crystal  symmetry  system  measured  theory  remark  highest Γ-point phonon frequency [cm-1]
Pb2CdSSe2  Imm2  -  -  DFT (PBEsol)  without LO-TO splitting  189
SnGe4S2Se3  R3m  -  -  DFT (PBEsol)  without LO-TO splitting  246
ZnGa2SiAs4  I-42m  +2% biaxial strain in the (100) plane, other dimensions held  -  PET-OMAD-S (machine-learned potential)  without LO-TO splitting  357
TiTaW4  Cmmm  -  -  DFT (PBEsol)  without LO-TO splitting  267
BiSbAs2  R3m  -1% uniaxial strain along [1-100]  -  rVV10  without LO-TO splitting  203
Cs3Au2I  Immm  under uniaxial strain of -3% in the [001] direction, other dimensions fixed  -  DFT (r2SCAN)  without LO-TO splitting  83
Zn2GeTe4  I-42m  +0.75% uniaxial strain along [100]  -  MACE-MPA-0+D3(BJ) (machine-learned potential)  without LO-TO splitting  213
Al2NP  R3m  -  -  PBEsol+D3(BJ)  without LO-TO splitting  657
HfZrCo2Zn  Imm2  -  -  MACE-MPA-0 (machine-learned potential)  without LO-TO splitting  248
K2NaAgF6  Fm-3m  on the lattice of K2NaCuF6  -  SevenNet-0 (machine-learned potential)  without LO-TO splitting  541
ZrS3  P2_1/m  -  highest zone-centre phonon = 527 cm⁻¹ (monoclinic ZrS3 type, Raman spectroscopy)  PET-OMat-S+D3(BJ) (machine-learned potential)  without LO-TO splitting  518
Ta2Nb2CN  P3m1  biaxial ε∥ = +2%, (0001) plane  -  DFT (r2SCAN)  without LO-TO splitting  610
Ta2WV2C5  P3m1  -  -  DFT (PBEsol)  without LO-TO splitting  721
zinc-blende BP  F-43m  uniaxial strain ε = +1% along [110]  unstrained BP (zinc blende, F-43m): highest zone-centre phonon = 794 cm⁻¹ (300 K, Raman scattering)  DFT (PBEsol)  without LO-TO splitting  809
CoSn2  I4/mcm  under uniaxial strain of +3% in the [110] direction, other dimensions fixed  -  hybrid DFT (HSE06)  without LO-TO splitting  224
MgSc2SnN4  I-42m  -  -  r2SCAN+D3(BJ)  without LO-TO splitting  649